DFT results

PBE run on TiCuAl₄ [#129], (100) facet, 6.0 Å film finished: electronic DOS in a window of about ±0.2 eV centered on the Fermi energy = 0.800 states/eV per atom
PBEsol run on Mn₂CdSi [#123] finished: electronic DOS in a window of about ±0.2 eV centered on the Fermi energy = 0.562 states/eV per atom, average band velocity magnitude at E_F = 3.843 10⁵ m/s, DOS spin polarization near E_F = -39.17 %, max. atomic spin moment m_s = 2.187 Bohr magnetons
LDA run on W₂CoB₂ [#71], (100) facet, 9.5 Å film finished: electronic DOS in a window of about ±0.2 eV centered on the Fermi energy = 0.476 states/eV per atom
PBE run on Fe2RhCo [Cmcm] finished: electronic DOS in a window of about ±0.2 eV centered on the Fermi energy = 0.913 states/eV per atom, DOS spin polarization near E_F = -72.52 %, max. atomic spin moment m_s = 2.953 Bohr magnetons
LDA run on HfTaN₂ [#187], (112̄0) facet, 7.5 Å film finished: electronic DOS in a window of about ±0.2 eV centered on the Fermi energy = 0.561 states/eV per atom
optB88-vdW run on CoNi [#166] finished: electronic DOS in a window of about ±0.2 eV centered on the Fermi energy = 1.137 states/eV per atom, average band velocity magnitude at E_F = 3.304 10⁵ m/s, DOS spin polarization near E_F = -72.42 %, max. atomic spin moment m_s = 1.584 Bohr magnetons [expt.: CoNi (alloy, Fm-3m): ordered moment = 1.8 μB (for Co, neutron diffuse scattering)]
WC run on osbornite (titanium(III) nitride), (001) facet, 10.5 Å film finished: electronic DOS in a window of about ±0.2 eV centered on the Fermi energy = 0.411 states/eV per atom
LDA run on C14 Laves phase BaMg₂, (101̄0) facet, 16.8 Å film finished: electronic DOS in a window of about ±0.2 eV centered on the Fermi energy = 0.887 states/eV per atom
PW91 run on ReCoB, (100)-oriented film, about 8 Å thick finished: electronic DOS in a window of about ±0.2 eV centered on the Fermi energy = 0.840 states/eV per atom
PBEsol run on Hf₄TiC₅ [#12] finished: electronic DOS in a window of about ±0.2 eV centered on the Fermi energy = 0.143 states/eV per atom
PBEsol run on tungsten monocarbide (WC) [#63] finished: electronic DOS in a window of about ±0.2 eV centered on the Fermi energy = 0.424 states/eV per atom, average band velocity magnitude at E_F = 7.115 10⁵ m/s
PBEsol run on SrBi₃ [#221] (remark: doubtful) finished: electronic DOS in a window of about ±0.2 eV centered on the Fermi energy = 0.482 states/eV per atom, average band velocity magnitude at E_F = 9.239 10⁵ m/s
LDA run on AuGe₂ [#225], (311) facet, 7.5 Å film finished: electronic DOS in a window of about ±0.2 eV centered on the Fermi energy = 0.346 states/eV per atom
PBE+D3 run on Ga₂InAsSb₂ [#119], (100) facet, 5.5 Å film finished: electronic DOS in a window of about ±0.2 eV centered on the Fermi energy = 0.360 states/eV per atom
PW91 run on φ-AgIn₂ [#140], (101) facet, 6.7 Å film finished: electronic DOS in a window of about ±0.2 eV centered on the Fermi energy = 0.509 states/eV per atom
PBEsol run on WMoSi₄ [#123], (110) facet, 4.5 Å film finished: electronic DOS in a window of about ±0.2 eV centered on the Fermi energy = 0.707 states/eV per atom